First-principles data

With r2SCAN, we obtain for the lithium cadmium vanadium oxide LiCdVO<sub>4</sub> (space group No. 63) (remark: without LO-TO splitting) a highest-frequency Γ mode without LO–TO splitting of 873 1/cm.

Calculations on the potassium sodium beryllium fluoride K<sub>3</sub>NaBe<sub>2</sub>F<sub>8</sub> (space group No. 164) with r2SCAN (remark: without LO-TO splitting) yield a highest-frequency Γ mode without LO–TO splitting of 941 1/cm.

Calculations on the thallium lutetium fluoride TlLuF<sub>6</sub> (space group No. 148) with r2SCAN (remark: without LO-TO splitting) yield a highest-frequency Γ mode without LO–TO splitting of 567 1/cm.

With r²SCAN+rVV10, we obtain for the radium zirconium selenide Ra<sub>2</sub>ZrSe<sub>4</sub> (space group No. 62) (remark: without LO-TO splitting) a highest-frequency Γ mode without LO–TO splitting of 313 1/cm.

Calculations on TaO<sub>2</sub>F (space group No. 123) with r²SCAN+rVV10 (remark: without LO-TO splitting) yield a highest-frequency Γ mode without LO–TO splitting of 539 1/cm.

Calculations on NaCa<sub>4</sub>(BO<sub>3</sub>)<sub>3</sub> (space group No. 40) with r2SCAN (remark: without LO-TO splitting) yield a highest-frequency Γ mode without LO–TO splitting of 1316 1/cm.

As measured, Bi2O2(TeO3) (Aem2) has a highest zone-centre phonon of 762 cm⁻¹ (nanostructure, 20 nm, Raman). Calculations on Bi2O2(TeO3) (space group Cmc21) with r²SCAN+rVV10 (remark: without LO-TO splitting) yield a highest-frequency Γ mode without LO–TO splitting of 717 1/cm.

With r2SCAN, we obtain for the erbium scandium oxide ErSc<sub>3</sub>O<sub>6</sub> (space group No. 24) (remark: without LO-TO splitting) a highest-frequency Γ mode without LO–TO splitting of 655 1/cm.

Calculations on beta-SrBr<sub>2</sub> (space group No. 225) with r²SCAN+rVV10 (remark: without LO-TO splitting) yield a highest-frequency Γ mode without LO–TO splitting of 119 1/cm.

With r2SCAN, we obtain for LiSbF<sub>6</sub> (space group No. 148) (remark: without LO-TO splitting) a highest-frequency Γ mode without LO–TO splitting of 643 1/cm.

With r2SCAN, we obtain for the lithium lead telluride Li<sub>2</sub>Pb<sub>2</sub>Te<sub>3</sub> (space group No. 164) (remark: without LO-TO splitting) a highest-frequency Γ mode without LO–TO splitting of 330 1/cm.

With r²SCAN+rVV10, we obtain for NbO<sub>2</sub>Cl (space group No. 40) (remark: without LO-TO splitting) a highest-frequency Γ mode without LO–TO splitting of 680 1/cm.

Calculations on the potassium vanadium molybdenum oxide KVMoO<sub>6</sub> (space group No. 8) with r²SCAN+rVV10 (remark: without LO-TO splitting) yield a highest-frequency Γ mode without LO–TO splitting of 995 1/cm.

Calculations on Pb<sub>2</sub>HgO<sub>2</sub>Br<sub>2</sub> (space group No. 12) with r²SCAN+rVV10 (remark: without LO-TO splitting) yield a highest-frequency Γ mode without LO–TO splitting of 540 1/cm.

With r²SCAN+rVV10, we obtain for the sodium gallium chloride NaGaCl<sub>4</sub> (space group No. 121) (remark: without LO-TO splitting) a highest-frequency Γ mode without LO–TO splitting of 373 1/cm.

With r2SCAN, we obtain for Cs2OsWO8 (space group I-42m) (remark: without LO-TO splitting) a highest-frequency Γ mode without LO–TO splitting of 1007 1/cm.